First-principles data

Crystal & Space group & Case & Theory & Remark & Result & experimental value \\
\hline
SnGe$_3$Si$_2$N$_8$ & Pm, #6 & - & PBE & without LO-TO splitting & ω$_{max}$(Γ) 1001 cm-1 & - \\
zinc-blende indium nitride & - & -2% biaxial strain in the (001) plane & PBEsol & - & V/N 15.2 A^3/atom & unstrained InN (P63mc): volume = 15.39 Å³/atom (diffraction) \\
InTlCd$_4$Sr$_2$ & R$\bar{3}$m, #166 & - & PET-OMAD-S (machine-learned potential) & - & E$_f$ -0.26 eV/atom & - \\
Mg$_6$SiSnGe & Imm2, #44 & +0.8% biaxial strain in the (010) plane & PBE & doubtful: the gap is so narrow that the bands may be crossed or inverted & calculated minimum vertical band gap 0.188 eV & - \\
SnPbSeTe & P4/mmm, #123 & -1.5% biaxial strain in the (001) plane & PBE & - & unit cell dimension a 4.415 Å; cell length c 6.316 Å; calculated density 7.184 g cm⁻³; mean nearest-neighbour (NN) spacing 3.122 Å; minimum first-shell coordination distance d$_{min}$ of Te 3.122 Å; longest Te bond length in the first coordination shell 3.158 Å & - \\
HfTiGe2 & Amm2 & - & MS2 & - & electronic density of states near the Fermi level (within about 0.2 eV) 0.410 states/eV per atom; mean Fermi velocity ⟨v$_F$⟩ 4.331 10⁵ m/s & - \\
strontium carbide-II & C2/c, #15 & - & PBE & - & unit cell dimension a 7.087 Å; lattice parameter b 4.436 Å; cell length c 7.895 Å; calculated density 3.151 g cm⁻³; mean nearest-neighbour (NN) spacing 1.763 Å; lattice parameter β (conventional cell) 108.5 degrees & a = 7.045, b = 4.468, c = 7.684 Å (powder X-ray diffraction, on the paper's own axes); SrC2 (I4/mmm): density = 3.26 g/cm³ (X-ray density) \\
HfSSe & - & nanosheet & PBE & - & calculated band-gap energy 0.70 eV & - \\
Sn$_2$GeSiO$_8$ & Pm, #6 & +1% biaxial strain in the (001) plane & MACE-MPA-0 (machine-learned potential) & - & strain energy 2.006 meV/atom; average in-plane normal stress (+ tensile, − compressive) 2.995 GPa & - \\
molybdenum phosphide (MoP) & P$\bar{6}$m2, #187 & -2% biaxial strain in the (0001) plane & PET-MAD-S 1.6 (machine-learned potential) & - & strain energy 12.42 meV/atom; average in-plane normal stress (+ tensile, − compressive) -7.090 GPa & - \\
NbTa$_3$C$_4$ & Cmmm, #65 & - & PBEsol & - & unit cell dimension a 6.286 Å; lattice parameter b 8.878 Å; cell length c 3.146 Å; calculated density 12.94 g cm⁻³; mean nearest-neighbour (NN) spacing 2.216 Å & - \\
2H-silicon carbide & P6$_3$mc, #186 & started as wurtzite & Tersoff (force field) & - & stiffness matrix element C44 175.9 GPa; structural energy difference relative to the P63mc form 0.00 meV/atom & - \\
cadmium germanium arsenide (CdGeAs$_2$) & Aem2, #39 & - & r2SCAN & - & E$_f$ -0.12 eV/atom & CdGeAs2 (I-42d): formation enthalpy = -64.8 kJ/mol \\
GaInS$_2$ & - & nanosheet & LDA & - & mean nearest-neighbour (NN) spacing 2.410 Å; thickness d from the bottommost to the topmost atom 4.878 Å; unit cell dimension a 3.662 Å; average distance from the S site to its 3 nearest neighbors 2.410 Å & - \\
In2GaAl3P6 & Cm & +1% uniaxial strain along [010] & PBEsol & - & calculated minimum vertical band gap 1.454 eV & - \\
TiNbCN & P3m1, #156 & - & MACE-MPA-0 (machine-learned potential) & - & compression modulus 291 GPa & - \\
GaIn$_2$Lu & P4/mmm, #123 & +1.6% uniaxial strain along [100] & PBE+D3(BJ) & - & V/N 21.7 A^3/atom & - \\
Sn$_2$Cs$_2$Cl$_3$Br$_3$ & P4mm, #99 & +1.6% biaxial strain in the (110) plane & PBEsol & - & hole effective mass (harmonic mean over directions) 0.208 m0; average in-plane normal stress (+ tensile, − compressive) 0.416 GPa & - \\
TiSnPb$_2$O$_6$ & Pmm2, #25 & - & GW (G₀W₀@PBEsol) & - & calculated minimum vertical band gap 3.262 eV & - \\
ZrTiSr$_2$O$_6$ & P4/mmm, #123 & at 6 GPa & rigid-ion Morse (force field) & - & V/N 12.8 A^3/atom & - \\
rock-salt lead selenide & - & at 1.5 GPa & SevenNet-0 (machine-learned potential) & - & V/N 29.1 A^3/atom & PbSe (Fm-3m) at ambient pressure: volume = 28.71 Å³/atom (diffraction) \\
AuCu$_3$Cl$_4$ & I4/mmm, #139 & - & GFN1-xTB (tight binding) & - & electronic density of states near the Fermi level (within about 0.2 eV) 0.067 states/eV per atom; Hill shear modulus 15.17 GPa; polycrystalline Young's modulus (Hill) 42.79 GPa; stiffness matrix element C11 109.4 GPa; stiffness matrix element C12 73.67 GPa; stiffness matrix element C13 58.32 GPa & - \\
Cd$_2$SSe & P$\bar{4}$m2, #115 & -1.5% biaxial strain in the (001) plane & Stillinger-Weber (force field) & - & strain energy 3.995 meV/atom; average in-plane normal stress (+ tensile, − compressive) -1.654 GPa & - \\
CoHfGe$_2$Si$_2$ & R3m, #160 & -3% biaxial strain in the (11-20) plane & PBE & - & unit cell dimension a 3.692 Å; cell length c 23.53 Å; calculated density 7.650 g cm⁻³; mean nearest-neighbour (NN) spacing 2.357 Å; minimum first-shell coordination distance d$_{min}$ of Si 2.199 Å; longest Si bond length in the first coordination shell 2.702 Å & - \\